DFT results

Zr4TiC4 (I4/m) / hybrid DFT (HSE06) / theoretical band gap 0.00 eV
VHfCN (R3m) / DFT-PBEsol / lattice constant a 3.076 Å / lattice constant c 14.93 Å / density 10.40 g/cm³ / mean distance to the nearest neighbour 2.136 Å
Sn2SSe3 (P3m1) / r2SCAN+D3(BJ) / density 5.712 g/cm³ / mean distance to the nearest neighbour 2.721 Å / lattice constant a 3.726 Å / lattice constant c 12.24 Å / mean distance from the Sn site to its 6 nearest neighbours 2.730 Å
Mo2Ga3Si (Fdd2) / DFT (r2SCAN) / energy of formation -0.04 eV/atom
Cd2SnGeP3As (Pm) / DFT (r2SCAN) / energy of formation -0.08 eV/atom
MoCr3Al2C2 (P3m1) / DFT (r2SCAN) / energy of formation -0.11 eV/atom
ZrMoWO8 (Cm), P = 6 GPa / evGW@r2SCAN / theoretical smallest direct gap 5.547 eV
RhCu4Al5 (C2/m), biaxial ε∥ = +1.5%, (010) plane / MS0 / density of states within about 0.2 eV of the Fermi level 0.278 states/eV per atom
K2CdSnI6 (R3) / optB88-vdW / mean electron mass 0.37 m_e
Ti8W (I4/mmm) / hybrid DFT (HSE06) / energy of formation 0.16 eV/atom
W2FePt9 (P4/mmm) / r2SCAN-L (remark: doubtful) / energy of formation -0.12 eV/atom
Fe4Pt3Ni (Pmmm) / MACE-MPA-0 (machine-learned potential) (remark: without LO-TO splitting) / top optical phonon 218 cm-1
CSe2 (Pbcn) / DFT (r2SCAN) (remark: doubtful) / mean electron mass 1.35 m_e
PbZrO3 (Amm2) / hybrid DFT (HSE06) / lattice constant a 4.129 Å / lattice constant b 5.877 Å / lattice constant c 6.014 Å / density 7.885 g/cm³ / mean distance to the nearest neighbour 2.090 Å / shortest distance from Zr to its first shell of neighbours 2.011 Å; vs lab value: a = 4.134, b = 5.89, c = 5.897 Å (diffraction, on the paper's own axes); PbZrO3 (Pbam): density = 8.3 g/cm³
BeZnSeTe (Pmm2) / hybrid DFT (HSE06) / theoretical smallest direct gap 2.338 eV
Ge13C (Imm2) / PET-OMAD-S (machine-learned potential) / lowest optical phonon at the zone centre (negative if imaginary) 50.03 cm⁻¹